Calculated properties

## wilkmanite (Ni3Se4) [C2/m], +3% biaxial strain in the (010) plane
BLYP results
volume: 19.5 Å³/atom
expt.: unstrained Ni3Se4 (C2/m): volume = 16.79 Å³/atom (diffraction)

## W2C [P-31m]
PBEsol results
density: 17.04 g/cm³
mean distance to the nearest neighbour: 2.092 Å
lattice constant a: 5.201 Å
lattice constant c: 4.737 Å
shortest distance from W to another atom: 2.087 Å
expt.: a = 5.19, c = 4.724 Å (ε-Fe2N type, powder, neutron diffraction); W2C (hexagonal): density = 17.34 g/cm³ (theoretical density)

## MoSnTe$_{4}$ [#156]
rev-vdW-DF2 results
elastic constant C33: 32.26 GPa
elastic constant C44: 7.43 GPa

## FeCo$_{3}$ [#65], (001) biaxial strain, ε = +2.4%
MACE-MPA-0 (machine-learned potential) results
volume: 11.6 Å³/atom

## LiCrRhO$_{4}$ [#74]
PBE+U results
volume: 10.9 Å³/atom

## CaMg2PBi [P3m1], +1.2% biaxial strain in the (11-20) plane
PBEsol results
calculated smallest direct gap: 0.489 eV

## NiCuIn [P3m1]
revPBE results
density of states within about 0.4 eV of the Fermi level: 0.564 states/eV per atom

## MnPbO$_{4}$ [#65]
PBE results
largest spin moment on one atom: 2.773 μB